First-principles data

Calculations on CaRu2S4O2 in C2, No. 5 with LDA yield an average volume per atom of 15.8 Å^3/atom. Calculations on CoPt3Ni4 in P4/mmm, No. 123 with HSE06 (remark: doubtful: it relaxed to a cell whose proportions differ from the given one's by over 8%) yield an average volume per atom of 13.1 Å^3/atom. Calculations on W2Ni in I4/mcm, No. 140 with optB86b-vdW yield an average volume per atom of 14.0 Å^3/atom. With GGA-PBEsol, we obtain for BaMg2S3 in Immm an average volume per atom of 22.5 Å^3/atom. Calculations on SrGe2Bi in P4/mmm, No. 123 with PET-MAD-S 1.6 (machine-learned potential) yield an average volume per atom of 25.5 Å^3/atom. Calculations on Sr3SSe2 in P-3m1, No. 164 with GGA-PBEsol yield an average volume per atom of 28.6 Å^3/atom. With HSE06, we obtain for Li2TlBiBr6 in R-3, No. 148 an average volume per atom of 34.4 Å^3/atom. With PET-OMAD-S+D3(BJ) (machine-learned potential), we obtain for Cu2ZrSe3 in C2/m, No. 12 an average volume per atom of 19.1 Å^3/atom. Calculations on Ga4AlP2As3 in R3m, No. 160 with GGA-PBEsol yield an average volume per atom of 21.7 Å^3/atom. With vdW-DF3-opt2, we obtain for BaSrCa2Sb2O in I4mm an average volume per atom of 28.6 Å^3/atom. With LDA, we obtain for NbRh2Al3 in P4/mmm, No. 123 an average volume per atom of 14.0 Å^3/atom. With TM, we obtain for rock salt TaO an average volume per atom of 11.2 Å^3/atom. When TaO (Fm-3m) is measured, the volume is 10.81 Å³/atom (diffraction).